Computed values

Mg₄N₄Zr [P1̄, no. 2], O at an interstitial site (Oᵢ); DFT (r2SCAN) (remark: with the framework broken); interstitial oxygen binding energy: 2.97 eV
double perovskite Ba₂MgO₆Te; a hybrid's calculation of manganese's light (HSE06 ΔSCF on r²SCAN+U's structure, scaled to measurement); luminescence energy of divalent manganese: 2.253 eV
K₂Se₅Th₂ [Cmce, no. 64]; hybrid DFT (HSE06); theoretical energy band gap: 1.5 eV
Ba2YFe3O8 [P4/mmm]; DFT (r2SCAN); theoretical energy band gap: 0.7 eV
cubic zinc telluride; a fit to the RPA's screening (on r²SCAN's bands); screening parameter μ: 1.17 Å⁻¹
Rb2Pt(CN)4 [Imma]; hybrid DFT (HSE06) (remark: relaxed again to an a axis 8% longer than its try's); dS/dΩ of the strongest Raman line with ω > 50 cm⁻¹ (HSE06): 165.6 10⁻⁹ per cm and steradian; HSE06-calculated total Raman efficiency S_tot for shifts above 50 cm⁻¹ without LO lines: 571.5 10⁻⁹ per cm and steradian; area of the dominant Raman line normalised to that of the whole spectrum, from the HSE06 hybrid functional: 29 %; HSE06 maximum zone-center phonon frequency without the non-analytical term correction: 2267 cm⁻¹
Mo₆Na₉O₂₄Sc [R3̄, no. 148]; DFT (r2SCAN); compression modulus: 32 GPa
Sc6Pt5 [Immm], (015) surface; r²SCAN+rVV10; vacuum work function: 3.3 eV